Computed values

Crystal & Space group & Case & Functional & Remark & Result & expt. \\
\hline
trigonal ScInW2O8 & P-3m1 & - & MGGAC & doubtful & reciprocal of the direction-averaged inverse hole effective mass 4.463 mₑ & - \\
L12 PtPd3 & Pm-3m & - & PET-MAD-S 1.6 (machine-learned potential) & - & cell volume per atom 15.0 A^3/atom & - \\
tetragonal K2ZnSiTe4 & I-42m & - & GGA-PBEsol & - & bulk elastic modulus 21 GPa & - \\
tetragonal Sc3FeRh2 & P4/mmm & - & HSE & doubtful; without LO-TO splitting & ω_max(Γ) 313 cm^-1 & - \\
monoclinic Ba2Sb2Se5 & P21/c & - & r²SCAN & - & average electron effective mass 0.51 mₑ & - \\
tetragonal MgYIn2O & P4/mmm & - & WC & - & electronic DOS in a window of about ±0.4 eV centered on the Fermi energy 0.462 states/eV per atom & - \\
TaMo8 & I4/mmm & - & r²SCAN & - & ΔEf -0.07 eV atom⁻¹ & - \\
orthorhombic Hf2ZrCo3Zn3In3 & Imm2 & - & r²SCAN & - & Γ-point frequency of the computational cell's topmost phonon branch 225.9 cm^-1; energy relative to the composition-weighted average of ZrCoZnIn and HfCoZnIn in their F-43m forms -0.384 meV/atom & - \\
orthorhombic RuAl7 & Fmmm & - & PET-OMat-S (machine-learned potential) & - & ΔEf -0.22 eV atom⁻¹ & - \\
tetragonal BaRh2Sn2 & I4/mmm & - & SevenNet-l3i5 (machine-learned potential) & - & elastic constant C44 13.21 GPa; Hill-averaged Poisson ratio 0.391; longitudinal wave speed cL in a polycrystal 3.014 km s⁻¹; transverse elastic wave velocity in the polycrystal 1.277 km s⁻¹; Debye characteristic temperature from elastic data 147.3 K & - \\
tetragonal AgSbSn & I4mm & - & HSE & doubtful: it relaxed to a cell whose proportions differ from the given one's by over 8% & computed Eg 0.00 eV & - \\
tetragonal La2PtNiN & P4/mmm & - & MS-B86bl & - & computed Eg 0.00 eV & - \\
tetragonal Hf2TaInC & P4/mmm & - & HSE & - & lowest ω_opt(Γ) (< 0 if imaginary) 66.54 cm^-1 & - \\
tetragonal CsNaCdSe2 & I-4m2 & - & PBEsol+D3 & - & cell volume per atom 29.3 A^3/atom & - \\
tetragonal Ga2SiS & I-42d & -1% uniaxial strain along [100] & GGA-PBEsol & - & cell volume per atom 21.3 A^3/atom & - \\
rhombohedral WTiS2Se2 & R3m & - & r²SCAN & doubtful: it includes the strain energy of another functional's geometry & ΔEf -1.00 eV atom⁻¹ & - \\
tetragonal LiAlS2 & P-4m2 & - & HSE & - & computed Eg (direct) 4.403 eV & - \\
tetragonal Ga4GeAs2Se & I-42m & - & GGA-PBEsol & - & computed Eg 0.38 eV & - \\
Mg3ZnSeTe3 & Cm & +1.5% biaxial strain in the (100) plane & GGA-PBEsol & - & E(ε) − E(0) 3.017 meV/atom; average in-plane normal stress (+ tensile, − compressive) 1.054 GPa & - \\
monoclinic Ge7C & Cm & - & SevenNet-0 (machine-learned potential) & doubtful: it relaxed to a cell whose proportions differ from the given one's by over 8% & bulk elastic modulus 54 GPa & - \\
tetragonal AuAlTe2 & I-42d & - & HSE & - & computed Eg 1.14 eV & - \\
HfZrZn & P63/mmc & - & BEEF-vdW & - & electronic DOS in a window of about ±0.2 eV centered on the Fermi energy 1.354 states/eV per atom & - \\
rhombohedral LaSc2N & R-3m & - & MACE-MPA-0 (machine-learned potential) & - & lowest ω_opt(Γ) (< 0 if imaginary) 45.14 cm^-1 & - \\
monoclinic Sr2PbSnO6 & P21/c & at 8 GPa & MACE-MPA-0 (machine-learned potential) & without LO-TO splitting & ω_max(Γ) 695 cm^-1 & - \\
α-Sn & Fd-3m & -1% biaxial strain in the (110) plane & GGA-PBEsol & without LO-TO splitting & ω_max(Γ) 187 cm^-1 & Sn (alpha-Sn, diamond structure, Fd-3m): highest zone-centre phonon = 197 cm⁻¹ (film, Raman spectroscopy) \\
Cd4MgSeTe4 & I-4m2 & - & r²SCAN & without LO-TO splitting & ω_max(Γ) 274 cm^-1 & - \\
tetragonal LaCoBN & P4/nmm & - & HSE & - & elastic constant C33 318.2 GPa; elastic constant C44 68.56 GPa; Hill-averaged Poisson ratio 0.293; longitudinal wave speed cL in a polycrystal 6.232 km s⁻¹; transverse elastic wave velocity in the polycrystal 3.370 km s⁻¹; Debye characteristic temperature from elastic data 481.2 K & - \\
hexagonal ScLiO2 & P63/mmc & - & optB88-vdW & - & lowest ω_opt(Γ) (< 0 if imaginary) -138.2 cm^-1 & - \\
triclinic ordered Si0.75Ge0.25O2 & P1 & - & MACE-MPA-0+D3(BJ) (machine-learned potential) & - & Γ-point frequency of the computational cell's topmost phonon branch 1103 cm^-1 & - \\
trigonal Cd6STe5 & P-3m1 & - & GGA-PBEsol & - & elastic constant C44 30.23 GPa; Hill-averaged Poisson ratio 0.327; longitudinal wave speed cL in a polycrystal 3.542 km s⁻¹; transverse elastic wave velocity in the polycrystal 1.795 km s⁻¹; Debye characteristic temperature from elastic data 203.0 K & - \\
tetragonal LiZn2GaSe4 & I-42m & - & MACE-MPA-0 (machine-learned potential) & - & lowest ω_opt(Γ) (< 0 if imaginary) 69.55 cm^-1 & - \\
rhombohedral Sc3S2 & R-3m & +2.4% uniaxial strain along [0001] & HISS & - & computed Eg 0.00 eV & - \\